When Sr4MgIn2 (space group R-3m) is calculated with r2SCAN meta-GGA, the mean atomic volume is 38.2 Å3/atom. We ran r2SCAN+rVV10 on YAg(IO3)4 (space group Cc, no. 9) and found that its mean atomic volume is 14.9 Å3/atom. When YCu5 (space group F-43m) is calculated with r2SCAN meta-GGA, the mean atomic volume is 14.2 Å3/atom. Experimentally, YCu5 (P6/mmm) has a volume of 14.76 Å³/atom (diffraction). When BaMoON2 (space group C2221, no. 20) is calculated with r2SCAN meta-GGA, the mean atomic volume is 14.4 Å3/atom. When BaAg4Ga2 (space group Cmmm, no. 65) is calculated with r2SCAN meta-GGA, the mean atomic volume is 21.7 Å3/atom. When Mn3Pt12Au (space group P4/mmm, no. 123) is calculated with r2SCAN meta-GGA, the mean atomic volume is 15.2 Å3/atom. We ran r2SCAN meta-GGA on CsUP3O11 (space group P21/c, no. 14) and found that its mean atomic volume is 15.7 Å3/atom. When CsUP3O11 (P21/c) is measured, the volume is 15.26 Å³/atom (diffraction). When LaCu2AsN (space group Cmcm) is calculated with r2SCAN meta-GGA, the mean atomic volume is 15.6 Å3/atom.